{"compound": "Na2 S6 Sn2 Zn1", "space_group": "Fdd2, no. 43", "method": "vdW-DF-cx", "energy of formation [eV per atom]": -0.7}
{"compound": "As1 Cu4 K1 S4", "space_group": "P21, no. 4", "method": "PBE+D3", "energy of formation [eV per atom]": -0.4}
{"compound": "B20 cobalt monosilicide", "method": "optB88-vdW", "energy of formation [eV per atom]": -0.5, "expt.": "formation enthalpy -24 kcal/mol, or -0.52 eV/atom (FeSi type)"}
{"compound": "Pb1 Pt1", "space_group": "P63/mmc, no. 194", "method": "rVV10", "energy of formation [eV per atom]": -0.2, "expt.": "formation enthalpy -69.39 kJ/mol (high-temperature direct synthesis calorimetry)"}
{"compound": "CsGeI3", "space_group": "R3m", "method": "SCAN", "energy of formation [eV per atom]": -0.9}
{"compound": "CsCl-type HoRh", "method": "BLYP", "energy of formation [eV per atom]": -1.0, "expt.": "formation enthalpy -174 kJ/mol (298 K, high temperature calorimetry)"}
{"compound": "Br6 Te1 Tl2", "space_group": "P4/mnc, no. 128", "method": "r²SCAN+D4", "energy of formation [eV per atom]": -0.7}
{"compound": "MgCu2-type HfMo2", "method": "AM05", "energy of formation [eV per atom]": -0.2, "expt.": "formation enthalpy -0.06633 eV/atom (powder, high-temperature direct synthesis calorimetry)"}